Calculated properties

WC run on trigonal intermetallic Pd2In3 (P-3m1) finished: density of states N(E) averaged over approximately E_F ± 0.2 eV = 0.288 states/eV per atom
DFT (PBEsol) run on rutile-type OsO2 (remark: without LO-TO splitting) finished: highest-frequency Γ mode without LO–TO splitting = 742 cm⁻¹ [measured: highest zone-centre phonon 727 cm⁻¹ (rutile, B2g, highest of Raman-active modes only, Raman scattering)]
HSE06@PBE run on alpha-B finished: calculated VBM–CBM gap = 1.90 eV [measured: B (β-rhombohedral, R-3m): band gap 1.5 eV (approximate)]
PBE+D3(BJ) run on monoclinic B2NP (Cm), under uniaxial strain of +0.75% in the [010] direction finished: cell volume per atom = 9.6 A^3/atom
DFT (PBEsol) run on zinc-blende BAs, (001) biaxial strain, ε = +3% (remark: without LO-TO splitting) finished: highest-frequency Γ mode without LO–TO splitting = 663 cm⁻¹ [measured: unstrained BAs (zinc blende, F-43m): highest zone-centre phonon 698 cm⁻¹ (single crystal, 294 K, Raman spectroscopy)]
DFT (PBEsol) run on HfTiN2 (R3m) finished: Debye temperature from elastic constants = 463.4 K
DFT (PBEsol) run on hawleyite (CdS) finished: length of lattice vector a = 5.835 angstrom, density = 4.831 g/cm3, mean nearest-neighbor separation = 2.526 angstrom [measured: a = 5.83 Å (zincblende, 300 K), density 4.82 g/cm³ (cubic)]
DFT-LDA run on orthorhombic SiS2 (Ibam), under uniaxial strain of +1.2% in the [100] direction finished: cell volume per atom = 22.6 A^3/atom [measured: unstrained SiS2 (Ibam): volume 24.65 Å³/atom (diffraction)]